Q: What does HSE06, corrected for spin-orbit coupling give for wulfenite (lead molybdate) (I4_1/a)?
A: The calculated band gap is 3.81 eV.

Q: What does AM05 give for Na2SrGeS4 (R3c)?
A: The lattice constant a is 23.717 Å and the lattice constant c is 6.944 Å.
In experiments on it, a = 23.543, c = 6.946 Å (296 K, diffraction).

Q: What does BLYP give for K3SbS4 (Cmc21)?
A: The lattice constant a is 11.190 Å, the lattice constant b is 11.805 Å and the lattice constant c is 7.974 Å.
Measurements on it find a = 10.712, b = 11.289, c = 7.705 Å (diffraction, on the paper's own axes).

Q: What does r2SCAN+rVV10 give for Ag2In2GeSe6 (Cc)?
A: The formation energy is -0.45 eV per atom.

Q: What does PBE0 give for CoB (cobalt monoboride) (Pnma)?
A: The net magnetic moment is 0.00 μB per atom.

Q: What does PBE+D3 give for zinc blende mercury telluride (remark: without LO-TO splitting)?
A: The highest zone-center phonon frequency is 108 cm⁻¹.
Experimentally, HgTe (zinc blende, F-43m) has a highest zone-centre phonon of 116 cm⁻¹ (film, 1.5 K, resonant Raman scattering).

Task: estimate the r2SCAN0 result for Ba3MgNb2O9 (barium magnesium niobate) (P-3m1).
Answer: electronic permittivity 4.07

Task: estimate the SCAN result for rock salt barium sulfide (Fm-3m).
Answer: lattice constant a 6.416 Å
In experiments on it, a = 6.384 Å.

Q: What does r2SCAN0 give for Ti2AlN (P63/mmc)?
A: The elastic constant C33 is 335 GPa, the elastic constant C44 is 146 GPa and the elastic constant C66 is 156 GPa.

Q: What does r2SCAN with spin-orbit coupling give for LiBa4Ga5Se12 (P-421c) (on the r2SCAN+rVV10 structure)?
A: The calculated least direct gap is 2.35 eV.

Task: estimate the RPBE result for dioptase (CuSiO3·H2O).
Answer: lattice constant a 14.945 Å and lattice constant c 7.961 Å
In experiments on it, a = 14.61, c = 7.8 Å (dioptase (phenacite type), 298 K, X-ray diffraction).

Task: estimate the RPBE result for cubic praseodymium dihydride.
Answer: volume 14.7 Å³ per atom
In the lab, it shows a volume of 13.99 Å³/atom (diffraction).

Q: What does PBEsol give for alpha-lithium oxide?
A: The elastic constant C33 is 209 GPa, the elastic constant C44 is 58.7 GPa and the elastic constant C66 is 58.7 GPa.
In the lab, it shows a C44 of 67 GPa.

Q: What does r²SCAN give for B1 manganese(II) oxide?
A: The volume is 10.8 Å³ per atom.
In the lab, it shows a volume of 10.96 Å³/atom (diffraction).

Task: estimate the vdW-DF2 result for CoP2 (cobalt diphosphide) (P2_1/c).
Answer: calculated band gap 0.33 eV
Experiment gives it a band gap of 0.34 eV (powder, temperature dependence of resistivity).

Q: What does PBE+U give for CoCO3 (R-3c)?
A: The spin moment of Co is 2.61 μB.

Task: estimate the HSE06+D3 result for CdSc2S4 (Fd-3m).
Answer: calculated least direct gap 1.92 eV
Experimentally, it has an optical gap of 2.3 eV (spinel, optical absorption).

Task: estimate the r2SCAN+rVV10, corrected for spin-orbit coupling result for Cu3SbSe3 (Pnma).
Answer: formation energy -0.17 eV per atom
Experiment gives Cu3SbSe3 (Pnma) a formation enthalpy of -164 kJ/mol (powder, 298 K, EMF).

Task: estimate the HSE06 result for alabandite (manganese sulfide).
Answer: formation energy -1.17 eV per atom
In experiments on it, the formation enthalpy is -214 kJ/mol (298 K, thermochemical tables).

Task: estimate the RPBE result for Ag8SiS6 (Pna21) (remark: it relaxed far from the starting structure).
Answer: volume 22.0 Å³ per atom
In the lab, Ag8SiS6 (Pna21) shows a volume of 19.59 Å³/atom (diffraction).

Q: What does HSE06 give for Ba3Gd2P4S16 (Pbcn)?
A: The formation energy is -1.32 eV per atom.

Q: What does optB86b-vdW give for delafossite palladium cobaltate (R-3m)?
A: The volume is 10.3 Å³ per atom.

Q: What does rVV10 give for Ni2HfGa (Fm-3m)?
A: The lattice constant a is 6.114 Å.
Experiment gives it a = 6.045 Å (diffraction).

Q: What does r2SCANh give for tetragonal calcium tungstate?
A: The bulk modulus is 86 GPa.
Experiment gives it a bulk modulus of 78 GPa.